G0W0 with the Wannier-Mott model (from r2SCAN) gives BaGe2As2 (P4_2mc, #105) (remark: estimated for the indirect exciton, with the direct one at 1.06 eV, and with the binding by the Wannier-Mott model) a calculated optical band gap (G0W0-BSE) of 0.82 eV.
G0W0 with the Bethe-Salpeter equation (from r2SCAN) gives C4H2O2N4Se9 (C2, #5) (remark: estimated for the indirect exciton, with the direct one at 2.71 eV) a calculated optical band gap (G0W0-BSE) of 2.44 eV.
G0W0 with the Wannier-Mott model (from r2SCAN) predicts that MgAl2Te4 (I-4, #82) (remark: with the binding by the Wannier-Mott model) has a calculated optical band gap (G0W0-BSE) of 3.46 eV and a G0W0-BSE energy of the first direct exciton of 3.46 eV.
G0W0 with the Bethe-Salpeter equation (from r2SCAN) gives Be2SiO4 (I-42d, #122) a calculated optical band gap (G0W0-BSE) of 8.89 eV, a G0W0-BSE energy of the first direct exciton of 8.96 eV and a calculated E_b of the optical-gap exciton of 0.71 eV. As measured, Be2SiO4 (R-3) has a band gap of 8.5 eV (single crystal, 300 K, estimate from VUV reflection and luminescence excitation spectra).
G0W0 with the Bethe-Salpeter equation (from r2SCAN) gives CsMg(BF4)3 (R3c) a calculated optical band gap (G0W0-BSE) of 11.72 eV, a G0W0-BSE energy of the first direct exciton of 11.72 eV and a calculated E_b of the optical-gap exciton of 1.78 eV.
G0W0 with the Bethe-Salpeter equation (from r2SCAN) gives Be2AlPN4 (I-42m, #121) (remark: estimated for the indirect exciton, with the direct one at 5.54 eV) a calculated optical band gap (G0W0-BSE) of 5.43 eV.
G0W0 with the Bethe-Salpeter equation (from r2SCAN) gives GaAlS3 (Cc, #9) a calculated optical band gap (G0W0-BSE) of 3.67 eV, a G0W0-BSE energy of the first direct exciton of 3.69 eV and a calculated E_b of the optical-gap exciton of 0.32 eV.
G0W0 with the Bethe-Salpeter equation (from r2SCAN) gives KTlBr4 (I4_1/a, #88) a calculated optical band gap (G0W0-BSE) of 3.04 eV, a G0W0-BSE energy of the first direct exciton of 3.04 eV and a calculated E_b of the optical-gap exciton of 0.78 eV.
G0W0 with the Bethe-Salpeter equation (from r2SCAN) gives MgAlBO4 (Pnma, #62) a calculated optical band gap (G0W0-BSE) of 9.33 eV, a G0W0-BSE energy of the first direct exciton of 9.41 eV and a calculated E_b of the optical-gap exciton of 0.70 eV.
G0W0 with the Bethe-Salpeter equation (from r2SCAN) predicts that C14H6N6Se (P-1, #2) has a calculated optical band gap (G0W0-BSE) of 1.22 eV, a G0W0-BSE energy of the first direct exciton of 1.24 eV and a calculated E_b of the optical-gap exciton of 0.53 eV.
G0W0 with the Bethe-Salpeter equation (from r2SCAN) predicts that C28H2O10N28S4 (C2/m) has a calculated optical band gap (G0W0-BSE) of 3.59 eV, a G0W0-BSE energy of the first direct exciton of 3.60 eV, a calculated E_b of the optical-gap exciton of 1.04 eV and an E_b (lowest singlet exciton, G0W0 QP levels) of 1.04 eV.
G0W0 with the Bethe-Salpeter equation (from r2SCAN) gives Ba2Si(BF4)2F6 (P1, #1) a calculated optical band gap (G0W0-BSE) of 11.41 eV, a G0W0-BSE energy of the first direct exciton of 11.43 eV and a calculated E_b of the optical-gap exciton of 1.64 eV.